Simulation summary

HSE gives Li3VO4 in P2/c (-2% uniaxial strain along [010]) a theoretical minimum vertical band gap of 3.890 eV, an elastic strain energy of 2.009 meV per atom and a uniaxial stress (+ tensile, − compressive) of -3.588 GPa. In experiments on unstrained Li3VO4 (Pmn21), the optical gap is 3.87 eV (single crystal, UV-visible transmission edge). B1WC gives ZnCd<sub>2</sub>Mg<sub>2</sub>S<sub>5</sub> in Cm a theoretical minimum vertical band gap of 3.024 eV. HSE gives CaNiCl4 in I4/mcm a theoretical minimum vertical band gap of 3.111 eV. GGA-PBEsol predicts that Al<sub>2</sub>Mg<sub>3</sub>O<sub>6</sub> in R3m has a theoretical minimum vertical band gap of 3.633 eV. GW (G₀W₀@HSE06) gives CaAg2S2 in P-3m1 (at 5 GPa) a theoretical minimum vertical band gap of 2.210 eV and an optical transition energy (median) of 6.817 eV. HSE gives FeIn3 in P42/mnm a theoretical minimum vertical band gap of 0.869 eV. HSE predicts that AlAgSe<sub>2</sub> in P-4m2 (+3% biaxial strain in the (001) plane) has a theoretical minimum vertical band gap of 1.656 eV, an optical transition energy (median) of 6.538 eV, an elastic strain energy of 8.993 meV per atom and an average in-plane stress (σ<sub>xx</sub> + σ<sub>yy</sub>)/2 (tensile > 0) of 1.884 GPa. When unstrained AlAgSe2 (I-42d) is measured, the band gap is 2.7 eV (powder, diffuse reflectance). HSE gives Bi<sub>2</sub>Ba<sub>5</sub>OSe in P4/mmm a theoretical minimum vertical band gap of 1.068 eV. HSE predicts that a sheet of InCl<sub>3</sub> has a theoretical minimum vertical band gap of 5.434 eV. HSE12 predicts that C<sub>10</sub>H<sub>8</sub>As<sub>3</sub>O<sub>6</sub>V in C2 has a theoretical minimum vertical band gap of 2.899 eV. HSE gives stannite SnCdCu<sub>2</sub>S<sub>4</sub> (-0.5% uniaxial strain along [110]) a theoretical minimum vertical band gap of 1.252 eV, an elastic strain energy of 0.151 meV per atom and a uniaxial stress (+ tensile, − compressive) of -0.385 GPa. In the lab, unstrained SnCdCu2S4 (stannite, I-42m) shows a band gap of 1.24 eV (300 K, direct, average or recommended value). HSE predicts that body-centered tetragonal NbO<sub>2</sub> in I4<sub>1</sub>/a (+1% biaxial strain in the (001) plane, other dimensions held) has a theoretical minimum vertical band gap of 1.602 eV, an elastic strain energy of 3.644 meV per atom and an average in-plane stress (σ<sub>xx</sub> + σ<sub>yy</sub>)/2 (tensile > 0) of 4.975 GPa. HISS gives IrRbS<sub>2</sub> in P-3m1 a theoretical minimum vertical band gap of 3.171 eV, a m<sub>h</sub>* (harmonic average over directions) of 0.922 m_0, a Hill shear modulus of 46.71 GPa, a Young's modulus E in the Hill approximation of 117.9 GPa, an elastic modulus C<sub>11</sub> of 178.0 GPa and an elastic modulus C<sub>12</sub> of 57.70 GPa. HSE predicts that CdAg<sub>2</sub>SiS<sub>3</sub>Te in Cm has a theoretical minimum vertical band gap of 1.766 eV and a m<sub>h</sub>* (harmonic average over directions) of 0.784 m_0. DFT-LDA predicts that C10H22MgN4O16P4 in P-1 has a theoretical minimum vertical band gap of 4.307 eV. GGA-PBEsol gives WV<sub>2</sub>HfO<sub>10</sub> in P4 (at 2.5 GPa) a theoretical minimum vertical band gap of 1.137 eV. DD-r2SCANH predicts that C<sub>6</sub>H<sub>10</sub>INO<sub>2</sub> in P-1 (at 2 GPa) has a theoretical minimum vertical band gap of 6.412 eV. WC gives B-Ta<sub>2</sub>O<sub>5</sub> in C2/c (+2.25% uniaxial strain along [100]) a theoretical minimum vertical band gap of 3.101 eV. Experiment gives unstrained Ta2O5 (Amm2) a band gap of 4.0 eV (powder, diffuse reflectance). HSE predicts that TaPb<sub>2</sub>ScO<sub>6</sub> in I4/m (at 6 GPa) has a theoretical minimum vertical band gap of 3.447 eV and a relative enthalpy ΔH vs. the Fm-3m polymorph of -18.23 meV per atom. DFT-LDA predicts that C<sub>2</sub>H<sub>8</sub>FN<sub>4</sub>O<sub>4</sub>P in Cc (-2.4% uniaxial strain along [001], other dimensions held) has a theoretical minimum vertical band gap of 5.056 eV. HSEsol+SOC gives C14H4Se12 in P-1 (on the lattice of C14H4S12) a theoretical minimum vertical band gap of 1.401 eV. HSE predicts that Hg<sub>2</sub>PdAg<sub>2</sub>Cl<sub>8</sub> in C2/m has a theoretical minimum vertical band gap of 2.599 eV and a m<sub>h</sub>* (harmonic average over directions) of 0.950 m_0. LAK gives HfO2 in Pca21 a theoretical minimum vertical band gap of 5.323 eV. In experiments on HfO2 (monoclinic, P21/c), the smallest direct gap is 5.61 eV (powder, 300 K, diffuse reflectance). HSEsol predicts that Mg<sub>5</sub>CaAs<sub>4</sub> in P-3m1 (+2% biaxial strain in the (0001) plane, other dimensions held) has a theoretical minimum vertical band gap of 1.596 eV. B3LYP predicts that Ag<sub>3</sub>SO<sub>4</sub>F in P-43m has a theoretical minimum vertical band gap of 4.071 eV. HSE gives Si5GeSn4 in R3m (remark: doubtful) a theoretical minimum vertical band gap of 0.296 eV. DFT-LDA gives C<sub>28</sub>H<sub>22</sub>O<sub>2</sub>S<sub>4</sub> in P2<sub>1</sub>/c a theoretical minimum vertical band gap of 1.227 eV. HSEsol gives matlockite-type BaFCl in P4/nmm a theoretical minimum vertical band gap of 6.668 eV. GW (G₀W₀@r2SCAN) predicts that HfLa<sub>2</sub>SrO<sub>6</sub> in R-3 has a theoretical minimum vertical band gap of 5.922 eV. TASK gives CuSrAs in I4<sub>1</sub>md a theoretical minimum vertical band gap of 0.771 eV. HSE06+D3 gives SbSeBr in P3m1 a theoretical minimum vertical band gap of 1.490 eV and an optical transition energy (median) of 4.529 eV. DD-r2SCANH predicts that Ag<sub>2</sub>KCs<sub>3</sub>As<sub>2</sub> in Pm (on the lattice of Cs3KAg2P2) has a theoretical minimum vertical band gap of 2.019 eV.